Q: What does r²SCAN give for YSc2InN (space group P4/mmm) (+0.75% uniaxial strain along [110])?
A: The lattice parameter along the a axis is 4.518 Å, the c-axis lattice parameter is 4.743 Å, the density ρ is 5.277 g/cm3, the ⟨dNN⟩ is 2.466 Å, the shortest N–neighbor distance in the first coordination shell is 2.259 Å and the d_max from N to its first coordination shell is 2.371 Å.

Task: estimate the revPBE0 result for RbPS3 (space group Immm, #71).
Answer: calculated lowest direct bandgap 3.785 eV

Q: What does PET-MAD-S 1.6 (machine-learned potential) give for CsAgSnCl6 (space group P312, #149) (under +2.25% shear between [11-20] and [1-100])?
A: The energy difference ΔE with respect to the unstrained lattice is 0.168 meV atom⁻¹ and the shearing stress (τ) is 0.079 GPa.

Q: What does GGA-PBEsol give for Ta2WRu (space group Fm-3m, #225)?
A: The volume per atom is 16.0 Å3/atom.

Task: estimate the PBE0-1/3+SOC result for cesium hexafluoroaurate (CsAuF6) (space group R-3m, #166) ((0001)-plane biaxial strain: -0.5%).
Answer: calculated lowest direct bandgap 6.485 eV, energy difference ΔE with respect to the unstrained lattice 0.083 meV atom⁻¹ and mean in-plane normal stress in the tension-positive convention -0.138 GPa

Q: What does r²SCAN give for BaGa3Si (space group I4mm, #107)?
A: The ΔEf is -0.42 eV atom⁻¹.

Task: estimate the r²SCAN result for Ta4Cr3RuN4 (space group I4mm, #107).
Answer: maximum phonon frequency at Γ (simulation cell) 615.1 cm^-1 and ΔE_mix vs. P4/nmm TaCrN and P4/nmm TaRuN 9.034 meV atom⁻¹

Task: estimate the vdW-DF3-opt2 result for LiZrPtIn (space group F-43m, #216).
Answer: minimum optical phonon frequency ω_min at the Γ point (imaginary modes negative) 144.8 cm^-1

Q: What does DFT-LDA give for sodium metaborate (NaBO2) (space group C2/c, #15) (in the AgBO2 lattice)?
A: The calculated lowest direct bandgap is 3.721 eV.

Q: What does r²SCAN give for TiRuSi (space group I4mm, #107)?
A: The resistivity ρ at 300 K is 69.0 μΩ·cm.

Q: What does MACE-MPA-0 (machine-learned potential) give for CrMo2Ir6Zn3 (space group Cmmm, #65)?
A: The volume per atom is 14.3 Å3/atom.

Q: What does HSE give for WPtCd (space group P4/nmm, #129) (+3% biaxial strain parallel to (001), zero out-of-plane strain) (remark: without LO-TO splitting)?
A: The highest optical phonon frequency at Γ is 209 cm^-1.

Q: What does PET-MAD-S 1.6 (machine-learned potential) give for zinc-blende MgSe (space group F-43m) (-2.25% biaxial strain in the (110) plane)?
A: The energy difference ΔE with respect to the unstrained lattice is 6.901 meV atom⁻¹ and the mean in-plane normal stress in the tension-positive convention is -1.794 GPa.

Task: estimate the vdW-DF2 result for ordered MgScMo0.5W0.5O4 (space group C2/m, #12) (-1.5% strain applied along the [010] axis) (remark: not the ground state; doubtful: the run may have ended in a false, metastable or unconverged electronic or spin state).
Answer: largest local magnetic moment (spin contribution) 0.059 μB

Q: What does WC give for In2Ga3AlAs6 (space group P-4m2)?
A: The ΔEf is -0.29 eV atom⁻¹.

Task: estimate the GGA-PBEsol result for In3Ga2AlAs6 (space group P3m1, #156).
Answer: K0 61 GPa

Q: What does r²SCAN give for SrMgAl4 (space group P6/mmm, #191)?
A: The resistivity ρ at 300 K is 16.1 μΩ·cm.

Q: What does r²SCAN give for LaAu2ZnAl2 (space group P-3m1, #164) (in the LaAu2ZnGa2 lattice)?
A: The ⟨dNN⟩ is 2.723 Å and the average distance from the Al site to its 10 nearest neighbors is 2.919 Å.

Q: What does r²SCAN give for α-titanium (space group P6_3/mmc, #194)?
A: The θD from elastic constants is 435.3 K.
Experiment gives it a Debye temperature of 420 K (compiled low-temperature limit).

Q: What does HSE give for BaPdZn2 (space group R-3m)?
A: The average DOS within approximately ±0.2 eV of the Fermi level is 0.522 states/eV per atom and the average Fermi velocity is 5.820 10⁵ m/s.

Q: What does GGA-PBEsol give for InSiCN (space group P3m1, #156)?
A: The aggregate shear-wave velocity VS is 4.205 km/s and the θD from elastic constants is 599.6 K.

Task: estimate the GGA-PBEsol result for In4NPAs2 (space group R3m, #160) (-1% strain applied along the [1-100] axis).
Answer: minimum optical phonon frequency ω_min at the Γ point (imaginary modes negative) 32.48 cm^-1

Task: estimate the LMBJ result for SrMg3Si2 (space group Pn-3m, #224) (remark: doubtful: the gap is so narrow that the bands may be inverted).
Answer: hole eff. mass (directional harmonic avg.) 1.853 mₑ

Q: What does r2SCAN+SOC give for ordered BeZn1.5Cd0.5Se0.5S1.5Te (space group P1, #1)?
A: The ΔE_mix vs. P1 Be2Zn3CdSe4Te2 and P1 Be2Zn3CdS4Te2 is 9.872 meV atom⁻¹.